crystal  symmetry  system  theory  remark  result  lab value
SnGe4Si  P3m1  -  PET-OMAD-S (machine-learned potential)  -  volume per atom 24.1 Å³ per atom  -
AlCo4Mn3  Cmcm, #63  -  PET-OMat-S (machine-learned potential)  -  GH 96.03 GPa; Hill Young's modulus EH 248.4 GPa; Γ-point frequency of the computational cell's topmost phonon branch 351.5 cm-1; relative energy E_rel (reference: I4/mmm ordering) 2.902 meV per atom; Poisson's ratio νH in the Hill approximation 0.293; polycrystalline longitudinal sound velocity 6.515 km/s  -
S2Sb2Sn2Te3  Cm, #8  -  MACE-MPA-0 (machine-learned potential)  -  volume per atom 32.3 Å³ per atom  -
InKSe2  R-3m, #166  -  SevenNet-l3i5 (machine-learned potential)  -  GH 15.22 GPa; Hill Young's modulus EH 39.64 GPa; single-crystal elastic constant C11 56.95 GPa; single-crystal elastic constant C12 29.64 GPa; single-crystal elastic constant C13 18.46 GPa; single-crystal elastic constant C33 55.11 GPa  -
Ca3WO6  P21/c  +0.5% biaxial strain in the (100) plane  PBEsol  -  average electron effective mass 1.09 m_e  -
Bi4S7Sn  Cm, #8  -  rVV10  -  calculated direct band gap 0.431 eV  -
CdPb2S3  I4/mmm, #139  -  PBEsol  -  GH 23.91 GPa; Hill Young's modulus EH 62.87 GPa; single-crystal elastic constant C11 90.96 GPa; single-crystal elastic constant C12 52.14 GPa; single-crystal elastic constant C13 23.95 GPa; single-crystal elastic constant C33 127.4 GPa  -
H6RaSn  R-3, #148  -  HSE06  -  mass per unit volume 5.374 g/cm³; average nearest-neighbour interatomic distance 1.976 Å; a 7.254 Å; c-axis length 7.134 Å; average distance from the H site to its first coordination shell 1.859 Å  -
CMo2NNb2  P3m1, #156  -  PBEsol  -  volume per atom 12.9 Å³ per atom  -
OPu  R-3m, #166  under uniaxial strain of +2.4% in the [1-100] direction, other dimensions fixed  HSE06  doubtful: the cells may be in different spin or electronic states, so their differences needn't come from the stated change  total magnetic moment per atom 0.00 Bohr magnetons per atom  -
C16H6F4N2O2  P21/c, #14  -  r2SCAN+D3(BJ)  -  a 12.72 Å; lattice constant b 4.603 Å; c-axis length 11.38 Å; mass per unit volume 1.849 g/cm³; average nearest-neighbour interatomic distance 1.221 Å; lattice angle β of the conventional cell 115.8 deg  a = 12.708, b = 4.634, c = 11.596 Å (single crystal, 100 K, synchrotron single-crystal X-ray diffraction, on the paper's own axes)
Al2GeRu2Ta  I4/mmm, #139  -  r2SCAN  -  volume per atom 14.3 Å³ per atom  -